At the PET-OMAD-S (machine-learned potential) level, trigonal SnGaSrH (P3m1, No. 156) shows an elastic tensor component C<sub>44</sub> of 30.50 GPa, a Voigt-Reuss-Hill Poisson ratio ν<sub>VRH</sub> of 0.230, a polycrystalline longitudinal sound velocity of 3.809 km/s, a transverse wave speed c<sub>T</sub> in a polycrystalline solid of 2.256 km/s and a Debye temperature (elastic) of 269.0 K. At the GGA-PBE level, fcc ScH<sub>2</sub> shows an elastic tensor component C<sub>44</sub> of 81.11 GPa, a Voigt-Reuss-Hill Poisson ratio ν<sub>VRH</sub> of 0.227, a polycrystalline longitudinal sound velocity of 8.217 km/s, a transverse wave speed c<sub>T</sub> in a polycrystalline solid of 4.886 km/s and a Debye temperature (elastic) of 774.4 K. At the PET-OMAD-S (machine-learned potential) level, hexagonal Mo<sub>2</sub>CSi (P-6m2, No. 187) shows an elastic tensor component C<sub>44</sub> of 211.5 GPa, a Voigt-Reuss-Hill Poisson ratio ν<sub>VRH</sub> of 0.263, a polycrystalline longitudinal sound velocity of 7.519 km/s, a transverse wave speed c<sub>T</sub> in a polycrystalline solid of 4.265 km/s and a Debye temperature (elastic) of 612.8 K. According to PET-OMAD-S (machine-learned potential), Ca2Bi (I4/mmm) has an elastic tensor component C<sub>44</sub> of 20.40 GPa, a Voigt-Reuss-Hill Poisson ratio ν<sub>VRH</sub> of 0.204, a polycrystalline longitudinal sound velocity of 3.572 km/s, a transverse wave speed c<sub>T</sub> in a polycrystalline solid of 2.179 km/s and a Debye temperature (elastic) of 225.7 K. At the GGA-PBEsol level, Cu3Au-type Ir<sub>3</sub>Zr shows an elastic tensor component C<sub>44</sub> of 220.9 GPa, a directionally averaged bare plasma frequency of 6.248 eV, a (ρλ)_avg over directions of 7.709 10⁻¹⁶ Ω m², a Voigt-Reuss-Hill Poisson ratio ν<sub>VRH</sub> of 0.264, a polycrystalline longitudinal sound velocity of 5.346 km/s and a transverse wave speed c<sub>T</sub> in a polycrystalline solid of 3.027 km/s. At the MACE-MPA-0 (machine-learned potential) level, hexagonal ordered Hf<sub>0.5</sub>Ti<sub>0.5</sub>N (P-6m2, No. 187) shows an elastic tensor component C<sub>44</sub> of 126.3 GPa, a Voigt-Reuss-Hill Poisson ratio ν<sub>VRH</sub> of 0.246, a polycrystalline longitudinal sound velocity of 6.906 km/s, a transverse wave speed c<sub>T</sub> in a polycrystalline solid of 4.008 km/s and a Debye temperature (elastic) of 602.5 K. At the PET-OMAD-S (machine-learned potential) level, zircon-type VLuO<sub>4</sub> (I4<sub>1</sub>/amd, No. 141) shows an elastic tensor component C<sub>44</sub> of 29.60 GPa, a Voigt-Reuss-Hill Poisson ratio ν<sub>VRH</sub> of 0.310, a polycrystalline longitudinal sound velocity of 5.321 km/s, a transverse wave speed c<sub>T</sub> in a polycrystalline solid of 2.794 km/s and a Debye temperature (elastic) of 396.8 K. According to MACE-MPA-0 (machine-learned potential), tetragonal ordered Sc<sub>0.5</sub>In<sub>0.5</sub>N (P4/nmm, No. 129) has an elastic tensor component C<sub>44</sub> of 116.0 GPa, a Voigt-Reuss-Hill Poisson ratio ν<sub>VRH</sub> of 0.243, a polycrystalline longitudinal sound velocity of 6.892 km/s, a transverse wave speed c<sub>T</sub> in a polycrystalline solid of 4.015 km/s and a Debye temperature (elastic) of 574.7 K. At the Stillinger-Weber (force field) level, trigonal HgCdSSe (P3m1, No. 156) shows an elastic tensor component C<sub>44</sub> of 25.11 GPa, a Voigt-Reuss-Hill Poisson ratio ν<sub>VRH</sub> of 0.297, a polycrystalline longitudinal sound velocity of 3.801 km/s, a transverse wave speed c<sub>T</sub> in a polycrystalline solid of 2.042 km/s and a Debye temperature (elastic) of 228.1 K. According to PET-OMat-S (machine-learned potential), hexagonal SnAgCu<sub>2</sub> (P-6m2, No. 187) has an elastic tensor component C<sub>44</sub> of 26.50 GPa and a Voigt-Reuss-Hill Poisson ratio ν<sub>VRH</sub> of 0.420. At the MACE-MPA-0 (machine-learned potential) level, tetragonal NiRuSi<sub>4</sub> (P4/mmm, No. 123) (remark: doubtful: it relaxed to a cell whose proportions differ from the given one's by over 8%) shows an elastic tensor component C<sub>44</sub> of 39.35 GPa, a Voigt-Reuss-Hill Poisson ratio ν<sub>VRH</sub> of 0.423, a polycrystalline longitudinal sound velocity of 6.230 km/s, a transverse wave speed c<sub>T</sub> in a polycrystalline solid of 2.269 km/s and a Debye temperature (elastic) of 315.7 K. At the GGA-PBEsol level, NiCu2Al (F-43m) shows an elastic tensor component C<sub>44</sub> of 125.5 GPa and a Voigt-Reuss-Hill Poisson ratio ν<sub>VRH</sub> of 0.388. According to SevenNet-l3i5 (machine-learned potential), trigonal Sn<sub>3</sub>CuAg (P3m1, No. 156) has an elastic tensor component C<sub>44</sub> of 9.75 GPa, a Voigt-Reuss-Hill Poisson ratio ν<sub>VRH</sub> of 0.434, a polycrystalline longitudinal sound velocity of 2.990 km/s, a transverse wave speed c<sub>T</sub> in a polycrystalline solid of 1.020 km/s and a Debye temperature (elastic) of 120.7 K. According to GGA-PBE, cubic NbC has an elastic tensor component C<sub>44</sub> of 167.3 GPa, a Voigt-Reuss-Hill Poisson ratio ν<sub>VRH</sub> of 0.226, a polycrystalline longitudinal sound velocity of 8.603 km/s, a transverse wave speed c<sub>T</sub> in a polycrystalline solid of 5.121 km/s and a Debye temperature (elastic) of 753.1 K. In the lab, it shows a C44 of 150 GPa (rock salt, single crystal), a Poisson's ratio of 0.21 (fcc) and a Debye temperature of 742 K (from elastic constants, per gram-atom basis, average or preferred value). At the PET-OMat-S (machine-learned potential) level, tetragonal ordered Hf<sub>0.5</sub>Ti<sub>0.5</sub>C (P4/mmm, No. 123) shows an elastic tensor component C<sub>44</sub> of 145.6 GPa, a Voigt-Reuss-Hill Poisson ratio ν<sub>VRH</sub> of 0.221, a polycrystalline longitudinal sound velocity of 7.014 km/s, a transverse wave speed c<sub>T</sub> in a polycrystalline solid of 4.198 km/s and a Debye temperature (elastic) of 613.3 K. According to PET-OMat-S (machine-learned potential), rhombohedral VInNAs (R3m, No. 160) has an elastic tensor component C<sub>44</sub> of 1.05 GPa and a Voigt-Reuss-Hill Poisson ratio ν<sub>VRH</sub> of 0.400. According to PET-OMAD-S (machine-learned potential), tetragonal ordered Sn<sub>0.125</sub>Si<sub>0.875</sub> (P-4m2, No. 115) has an elastic tensor component C<sub>44</sub> of 47.94 GPa, a Voigt-Reuss-Hill Poisson ratio ν<sub>VRH</sub> of 0.284, a calculated Vickers hardness (empirical relation) of 6.011 GPa, a polycrystalline longitudinal sound velocity of 6.598 km/s, a transverse wave speed c<sub>T</sub> in a polycrystalline solid of 3.623 km/s and a Debye temperature (elastic) of 431.9 K. According to SevenNet-0 (machine-learned potential), MgGeN2 (R-3m) has an elastic tensor component C<sub>44</sub> of 75.61 GPa, a Voigt-Reuss-Hill Poisson ratio ν<sub>VRH</sub> of 0.285, a polycrystalline longitudinal sound velocity of 7.711 km/s, a transverse wave speed c<sub>T</sub> in a polycrystalline solid of 4.231 km/s and a Debye temperature (elastic) of 654.7 K. According to r2SCAN meta-GGA, Ta2NbN3 (P-6) has an elastic tensor component C<sub>44</sub> of 194.1 GPa, a directionally averaged bare plasma frequency of 3.212 eV, an ω<sub>p</sub> (basal plane) of 3.230 eV, a c-axis Drude plasma frequency of 3.176 eV, a (ρλ)_avg over directions of 35.15 10⁻¹⁶ Ω m² and a (ρλ)_ab of 33.48 10⁻¹⁶ Ω m². At the PET-OMAD-S (machine-learned potential) level, 4H-ZnS (P63mc) shows an elastic tensor component C<sub>44</sub> of 29.60 GPa, a Voigt-Reuss-Hill Poisson ratio ν<sub>VRH</sub> of 0.304, a polycrystalline longitudinal sound velocity of 5.377 km/s, a transverse wave speed c<sub>T</sub> in a polycrystalline solid of 2.854 km/s and a Debye temperature (elastic) of 354.4 K. As measured, ZnS (F-43m) has a Poisson's ratio of 0.32 (295 K, Voigt-Reuss-Hill average of measured elastic constants) and a Debye temperature of 346 K (from elastic constants, from measured elastic constants). As measured, ZnS (sphalerite, F-43m) has a longitudinal speed of sound of 5.31 km/s (mean value for mineral) and a transverse speed of sound of 2.56 km/s. According to MACE-MPA-0 (machine-learned potential), WCo2Ag (P4/mmm) has an elastic tensor component C<sub>44</sub> of 116.7 GPa, a Voigt-Reuss-Hill Poisson ratio ν<sub>VRH</sub> of 0.341, a polycrystalline longitudinal sound velocity of 4.922 km/s, a transverse wave speed c<sub>T</sub> in a polycrystalline solid of 2.417 km/s and a Debye temperature (elastic) of 340.4 K. According to PET-OMAD-S (machine-learned potential), InAgTe<sub>2</sub> chalcopyrite has an elastic tensor component C<sub>44</sub> of 22.17 GPa, a Voigt-Reuss-Hill Poisson ratio ν<sub>VRH</sub> of 0.323, a polycrystalline longitudinal sound velocity of 3.207 km/s, a transverse wave speed c<sub>T</sub> in a polycrystalline solid of 1.639 km/s and a Debye temperature (elastic) of 170.1 K. In the lab, it shows a longitudinal speed of sound of 3.125 km/s (polycrystal, 295 K, ultrasonic pulse-echo), a transverse speed of sound of 1.504 km/s (polycrystal, 295 K, ultrasonic pulse-echo) and a Debye temperature of 155.9 K (extrapolated to 0 K). According to PET-MAD-S 1.6 (machine-learned potential), hexagonal Nb<sub>2</sub>ZrHfN<sub>4</sub> (P-6m2, No. 187) has an elastic tensor component C<sub>44</sub> of 162.8 GPa, a Voigt-Reuss-Hill Poisson ratio ν<sub>VRH</sub> of 0.202, a polycrystalline longitudinal sound velocity of 7.089 km/s, a transverse wave speed c<sub>T</sub> in a polycrystalline solid of 4.333 km/s and a Debye temperature (elastic) of 637.0 K. According to PET-OMat-S (machine-learned potential), rhombohedral NaN<sub>3</sub> has an elastic tensor component C<sub>44</sub> of 3.12 GPa and a Voigt-Reuss-Hill Poisson ratio ν<sub>VRH</sub> of 0.349.